{"compound": "ZnLuGaSeTe₃", "space_group": "P1, no. 1", "method": "GGA-PBEsol", "mean atomic volume [Å³ per atom]": 31}
{"compound": "K5PtAgO2", "space_group": "P4/mmm", "method": "r²SCAN", "mean atomic volume [Å³ per atom]": 29}
{"compound": "niobium(IV) carbide", "space_group": "P6̄m2, no. 187", "method": "GGA-PBEsol", "mean atomic volume [Å³ per atom]": 11, "experiment": "NbC (Fm-3m): volume = 11.16 Å³/atom (diffraction)"}
{"compound": "Co₂FeGe", "space_group": "Pm3̄m, no. 221", "method": "PET-OMat-S (machine-learned potential)", "mean atomic volume [Å³ per atom]": 12}
{"compound": "Pb2Bi2S5", "space_group": "P-3m1", "method": "r²SCAN+rVV10", "mean atomic volume [Å³ per atom]": 26}
{"compound": "Cu₂InAlS₂Se₂", "space_group": "C2, no. 5", "method": "GGA-PBEsol", "mean atomic volume [Å³ per atom]": 21}
{"compound": "Y2Cu3AlGa", "space_group": "Cm", "method": "LDA", "mean atomic volume [Å³ per atom]": 17}
{"compound": "Sr₆AlSb₂", "space_group": "P6̄2m, no. 189", "method": "PET-OMat-S (machine-learned potential)", "mean atomic volume [Å³ per atom]": 38}
{"compound": "Rb2PbSnGeSe4", "space_group": "Cm", "method": "HSE", "mean atomic volume [Å³ per atom]": 32}
{"compound": "Heusler TiFe₂Sn", "space_group": "Fm3̄m, no. 225", "method": "mBEEF", "mean atomic volume [Å³ per atom]": 13, "experiment": "volume = 14.01 Å³/atom (diffraction)"}
{"compound": "BaHBrCl", "space_group": "Pm", "method": "optPBE-vdW", "mean atomic volume [Å³ per atom]": 28}
{"compound": "Ti₃Ni₂Pt₂Bi₄", "space_group": "C2, no. 5", "method": "r²SCAN", "mean atomic volume [Å³ per atom]": 21}
{"compound": "RaCa₂Sb₂", "space_group": "P3̄m1, no. 164", "method": "PET-MAD-S 1.6 (machine-learned potential)", "mean atomic volume [Å³ per atom]": 41}
{"compound": "TiAg₂Cu₃Al₄", "space_group": "Cm, no. 8", "method": "GGA-PBEsol", "mean atomic volume [Å³ per atom]": 15}
{"compound": "Cs₂SnHg₂Te₄", "space_group": "C2/m, no. 12", "method": "r²SCAN", "mean atomic volume [Å³ per atom]": 39}
{"compound": "NbV₂B₆", "space_group": "R3̄m, no. 166", "method": "GGA-PBEsol", "mean atomic volume [Å³ per atom]": 8}
{"compound": "Y₃IrO", "space_group": "Cmcm, no. 63", "method": "r²SCAN", "mean atomic volume [Å³ per atom]": 20}
{"compound": "Cu8In6Sn6BiSb3", "space_group": "Pm", "method": "r²SCAN", "mean atomic volume [Å³ per atom]": 22}
{"compound": "WFe₂Pt₃", "space_group": "P4/mmm, no. 123", "method": "PET-OMat-S (machine-learned potential)", "mean atomic volume [Å³ per atom]": 15}
{"compound": "AgCu₆", "space_group": "Immm, no. 71", "method": "EAM (force field)", "mean atomic volume [Å³ per atom]": 13}
{"compound": "silver metaborate", "space_group": "C2/c, no. 15", "method": "rev-vdW-DF2", "mean atomic volume [Å³ per atom]": 12}
{"compound": "In3Ga2AsSb4", "space_group": "Cm", "method": "MACE-MPA-0+D3(BJ) (machine-learned potential)", "mean atomic volume [Å³ per atom]": 31}
{"compound": "MoCoSi", "space_group": "F4̄3m, no. 216", "method": "GGA-PBEsol", "mean atomic volume [Å³ per atom]": 14}
{"compound": "In₅AlAs₄P₂", "space_group": "P1, no. 1", "method": "r²SCAN", "mean atomic volume [Å³ per atom]": 26}
{"compound": "Sr₂Ni₂S₅O", "space_group": "Amm2, no. 38", "method": "r²SCAN", "mean atomic volume [Å³ per atom]": 19}
{"compound": "B20-type manganese monogermanide", "method": "GGA-PBEsol", "mean atomic volume [Å³ per atom]": 13}
{"compound": "PtPd3Te8", "space_group": "P-3m1", "method": "PET-OMat-S (machine-learned potential)", "mean atomic volume [Å³ per atom]": 26}
{"compound": "Ni₂AuSn₂Sb₂", "space_group": "R3̄m, no. 166", "method": "r²SCAN", "mean atomic volume [Å³ per atom]": 20}
{"compound": "Ca4Ir", "space_group": "I41/amd", "method": "GGA-PBEsol", "mean atomic volume [Å³ per atom]": 32}
{"compound": "Ca₄GeTe₄Se", "space_group": "I4, no. 79", "method": "PET-OMAD-S (machine-learned potential)", "mean atomic volume [Å³ per atom]": 30}
{"compound": "Ba₂CdAsP", "space_group": "Ima2, no. 46", "method": "PET-OMat-S (machine-learned potential)", "mean atomic volume [Å³ per atom]": 33}
{"compound": "Zn2YIn3Ge2N8", "space_group": "C2", "method": "r²SCAN", "mean atomic volume [Å³ per atom]": 14}